Calculated properties

Within r2SCAN+rVV10, Ag2 Be1 Ge1 Se4 in I-42m is found to have an E_form of -0.34 eV per atom.
When Ta2C (P-3m1) is measured, the formation enthalpy is -200 kJ/mol (give or take 0.033, derived from data at 1,740 to 1,900 K, at 298 K, from equilibrium pressures of CO). Within rev-vdW-DF2, α-Ta2C in P-3m1 is found to have an E_form of -0.64 eV per atom.
Mg8 Mn3 O11 in R-3m was studied in r2SCAN+U+rVV10, where its E_form equals -2.75 eV per atom.
Within DFT (r2SCAN), O16 Ru1 Zn7 in R-3 is found to have an E_form of -0.82 eV per atom.
Cd1 S1 Te4 Zn4 in I-4 was studied in DFT (r2SCAN), where its E_form equals -0.61 eV per atom.
Within r2SCAN+rVV10, Bi2 Ru1 Sc6 in P-62m is found to have an E_form of -0.61 eV per atom.
In1 Mg16 O24 Sr7 in Fmm2 was studied in PBE0, where its E_form equals -2.63 eV per atom.
Within DFT (r2SCAN), Lu12 O28 Ru1 Ta3 in C2 is found to have an E_form of -3.50 eV per atom.